Calculated properties

crystal & symmetry & case & functional & remark & result & measured \\
\hline
Ba2SmInTe5 & Cmc21 & - & r2SCAN & - & unit-cell edge length a 4.596 Å; b-axis lattice constant 20.573 Å; unit-cell parameter c 14.333 Å & a = 4.535, b = 20.151, c = 14.086 Å (153 K, diffraction, on the paper's own axes) \\
rock-salt strontium oxide & - & structure from r2SCAN relaxation & CAM-B3LYP & - & calculated VBM–CBM gap 7.99 eV & band gap 5.8 eV \\
Na7Co2O6 & C2/c & - & vdW-DF3-opt2 & - & formation energy -1.37 eV atom⁻¹ & - \\
Heusler Rh2MnSn & Fm-3m & - & optB88-vdW & in its own antiferromagnetic order & net magnetization 0.00 Bohr magnetons per atom & saturation moment per atom 0.775 μB (L21, spontaneous magnetisation at 4.2 or 5 K) \\
CsCl-type AlSc & - & - & optB88-vdW & - & average volume per atom 19.1 A^3/atom & - \\
inverse spinel cobalt ferrite & Imma & - & PBE & - & unit-cell edge length a 5.938 Å; b-axis lattice constant 5.839 Å; unit-cell parameter c 8.379 Å & - \\
rock-salt calcium oxide & - & structure from r2SCAN relaxation & r2SCAN with independent particles and HSE06's gap, at long wavelengths & - & optical refractive index 1.82; birefringence Δn 0.000 & refractive index 1.84 (lime, cubic, at 589 nm) \\
ilmenite iron(II) titanate & - & - & r2SCAN+D3 & - & net magnetization 0.80 Bohr magnetons per atom & - \\
rhombohedral NaS$_2$Yb & R$\bar{3}$m & - & BLYP & in its own antiferromagnetic order & net magnetization 0.00 Bohr magnetons per atom & saturation moment per atom 0.4 μB (in a saturating field, in the basal plane, high-field magnetization) \\
Cs3Bi2I6Cl3 & P-3m1 & - & r2SCAN+D4 & - & average volume per atom 42.6 A^3/atom & - \\
CsCl-type cesium iodide & - & - & RPBE & - & electronic contribution to the dielectric constant 2.88 & electronic permittivity 3.03 (CsCl type) \\
chalcopyrite CuSe$_2$Tl & - & - & AM05 & - & average volume per atom 25.4 A^3/atom & volume 24.81 Å³/atom (diffraction) \\
delta-niobium nitride & - & - & PBE+D3 & - & isotropic shear modulus 138 GPa; E$_{iso}$ 362 GPa; Poisson's ratio (polycrystalline average) 0.316; elastic stiffness c11 735 GPa; elastic stiffness c12 125 GPa; elastic stiffness c13 125 GPa & shear modulus 165 GPa (Voigt average of elastic constants measured by neutron scattering), Young's modulus 360 GPa (cubic, 298 K), Poisson's ratio 0.26 (sound velocity), C11 608 GPa (295 K, neutron scattering), C12 134 GPa (295 K, neutron scattering) \\
t-sodium thiophosphate & - & - & AM05 & - & unit-cell edge length a 6.978 Å; unit-cell parameter c 7.119 Å & a = 6.959, c = 7.083 Å (300 K, diffraction) \\
scheelite-type barium tungstate & I4$_1$/a & - & SCAN & - & unit-cell edge length a 5.627 Å; unit-cell parameter c 12.650 Å & a = 5.65, c = 12.725 Å (tetragonal) \\
FeB-type hafnium monosilicide & Pnma & - & vdW-DF-cx & - & average volume per atom 16.8 A^3/atom & volume 16.97 Å³/atom (diffraction) \\
chalcopyrite silver gallium sulfide & - & structure from r2SCAN relaxation & r2SCAN0 & - & calculated minimum direct band gap 3.22 eV & band gap 2.75 eV (298 K) \\
B1 lead selenide & - & geometry: r2SCAN-rVV10 & r2SCAN+rVV10 with independent particles and G0W0's gap & at long wavelengths & optical refractive index 4.00; birefringence Δn 0.000 & refractive index 4.7 \\
thorianite (thorium dioxide) & - & - & r2SCAN+D4 & - & isotropic shear modulus 95.4 GPa; E$_{iso}$ 247 GPa; Poisson's ratio (polycrystalline average) 0.297; elastic stiffness c11 375 GPa; elastic stiffness c12 116 GPa; elastic stiffness c13 116 GPa & shear modulus 96.9 GPa (fluorite, 298 K, extrapolated to zero porosity), Young's modulus 240 GPa (typical, dense ceramic), Poisson's ratio 0.28 (303 K, density 9700 kg/m3), C11 377 GPa (fluorite, single crystal, 300 K, inelastic neutron scattering), C12 106 GPa (cubic, single crystal, 298 K) \\
orthorhombic Cu$_2$S$_4$SnTl$_2$ & Ibam & - & PBE+D3 & D3 may have made this false & formation energy -0.32 eV atom⁻¹ & - \\
kesterite copper zinc germanium selenide & - & - & r2SCAN+D4 & - & unit-cell edge length a 5.576 Å; unit-cell parameter c 11.063 Å & a = 5.61 Å (X-ray diffraction) \\
cubic perovskite KMnF3 & Pm-3m & - & RPBE & - & isotropic shear modulus 23.8 GPa; E$_{iso}$ 61.7 GPa; Poisson's ratio (polycrystalline average) 0.297; elastic stiffness c11 83.4 GPa; elastic stiffness c12 34.3 GPa; elastic stiffness c13 34.3 GPa & shear modulus 32.5 GPa (VRH average of elastic constants of Aleksandrov et al.), Poisson's ratio 0.294 (perovskite, single crystal, 298 K, Hill average of single-crystal constants, ultrasonic pulse), C11 115.3 GPa (perovskite, 293 K, sound velocity), C12 40.5 GPa (perovskite, single crystal, 298 K, Brillouin light scattering) \\
rock-salt BaS & Fm-3m & - & PBE & - & electronic contribution to the dielectric constant 4.74 & electronic permittivity 4.64 (rock-salt) \\
orthorhombic potassium trihydrogen selenite & Pbcn & geometry: r2SCAN-rVV10 & HLE17 & - & calculated VBM–CBM gap 5.19 eV & optical gap 4.88 eV (single crystal, 293 K, optical absorption edge) \\
CsCl-type LaAg & Pm-3m & - & MS2 & - & isotropic shear modulus 16.0 GPa; E$_{iso}$ 43.8 GPa; Poisson's ratio (polycrystalline average) 0.368; elastic stiffness c11 66.6 GPa; elastic stiffness c12 49.4 GPa; elastic stiffness c13 49.4 GPa & C11 60.3 GPa (270 K, elastic constant measurement), C12 43.2 GPa (270 K, elastic constant measurement) \\
α-bismuth ferrite & - & - & vdW-DF-cx & - & calculated minimum direct band gap 0.91 eV & - \\
γ-copper(I) chloride & - & - & r2SCAN & without LO-TO splitting & top zone-centre optical mode 156 cm-1 & highest zone-centre phonon 173 cm⁻¹ (single crystal, 80 K, Raman) \\
olivine cadmium orthogermanate & - & - & BEEF-vdW & - & calculated minimum direct band gap 1.21 eV & - \\
orthorhombic S$_3$TaTl & Pnma & - & HSE06+D3 & - & unit-cell edge length a 9.042 Å; b-axis lattice constant 3.467 Å; unit-cell parameter c 14.021 Å & a = 9.228, b = 3.503, c = 14.209 Å (diffraction, on the paper's own axes) \\
cubic Co$_2$MnSn & Fm$\bar{3}$m & - & B3LYP & - & m$_{spin}$(Co) 1.68 μB; m$_{spin}$(Mn) 3.97 μB & ordered moment 0.75 μB (L2_1, for Co), ordered moment 3.6 μB (L2_1, for Mn) \\
wolframite nickel tungstate & - & - & r2SCAN & in its own antiferromagnetic order & net magnetization 0.00 Bohr magnetons per atom & - \\
L12 FePt$_3$ & - & - & r2SCAN+D3 & - & average volume per atom 14.5 A^3/atom & volume 14.42 Å³/atom (diffraction) \\